Calculated properties

DFT (r2SCAN) gives Ba3Ga2N4 in Pnna a high-frequency dielectric constant ε∞ of 6.36, a lowest zone-center optical phonon frequency of 27 cm⁻¹ and a highest zone-centre phonon wavenumber with the longitudinal-optical (LO) correction of 611 cm⁻¹.
DFT (r2SCAN) gives In2TeSeCl2 in Cm a high-frequency dielectric constant ε∞ of 5.05.
When ZrNCl (R-3m) is measured, the electronic permittivity is 5 (in the basal plane, optical reflectivity). DFT (r2SCAN) predicts that α-zirconium nitride chloride in Pmmn has a high-frequency dielectric constant ε∞ of 5.00.
DFT (r2SCAN) predicts that triclinic SrS₃O₁₀ in P1 has a high-frequency dielectric constant ε∞ of 2.33.
DFT (r2SCAN) gives orthorhombic Ca₂ZnP₂ in Pmmn a high-frequency dielectric constant ε∞ of 8.78, a lowest zone-center optical phonon frequency of 66 cm⁻¹ and a highest zone-centre phonon wavenumber with the longitudinal-optical (LO) correction of 375 cm⁻¹.
DFT (r2SCAN) gives monoclinic barium azide in P2₁/m a high-frequency dielectric constant ε∞ of 2.93, a lowest zone-center optical phonon frequency of 43 cm⁻¹ and a highest zone-centre phonon wavenumber with the longitudinal-optical (LO) correction of 2240 cm⁻¹.
DFT (PBEsol) predicts that triclinic ordered Sn₀.₅Si₀.₅F₃ in P1 has a high-frequency dielectric constant ε∞ of 2.57, a lowest zone-center optical phonon frequency of 66 cm⁻¹, a highest zone-centre phonon wavenumber with the longitudinal-optical (LO) correction of 815 cm⁻¹ and an average frequency of the IR-active modes of 76 cm⁻¹.
DFT (r2SCAN) gives monoclinic Na₃Pb₂Cl₇ in C2/m a high-frequency dielectric constant ε∞ of 3.45.
DFT (r2SCAN) predicts that hexagonal strontium carbonate in P6₃mc has a high-frequency dielectric constant ε∞ of 2.65, a lowest zone-center optical phonon frequency of 110 cm⁻¹, a highest zone-centre phonon wavenumber with the longitudinal-optical (LO) correction of 1578 cm⁻¹ and an average frequency of the IR-active modes of 180 cm⁻¹.
DFT (r2SCAN) predicts that CsLiCdS2 in P3m1 has a high-frequency dielectric constant ε∞ of 4.27, a frequency of the lowest-lying optical mode of 54 cm⁻¹, a highest zone-centre phonon wavenumber with the longitudinal-optical (LO) correction of 355 cm⁻¹ and a frequency ω for in-phase motion of lithium and its periodic copies of 294 cm⁻¹.
DFT (r2SCAN) gives orthorhombic CsNaAu₂Te₂ in Ibam a high-frequency dielectric constant ε∞ of 5.77, a lowest zone-center optical phonon frequency of 22 cm⁻¹ and a highest zone-centre phonon wavenumber with the longitudinal-optical (LO) correction of 207 cm⁻¹.
hybrid DFT (HSE06) gives orthorhombic BiMgO₂Br in Cmcm a high-frequency dielectric constant ε∞ of 4.28, a lowest zone-center optical phonon frequency of 27 cm⁻¹ and a highest zone-centre phonon wavenumber with the longitudinal-optical (LO) correction of 625 cm⁻¹.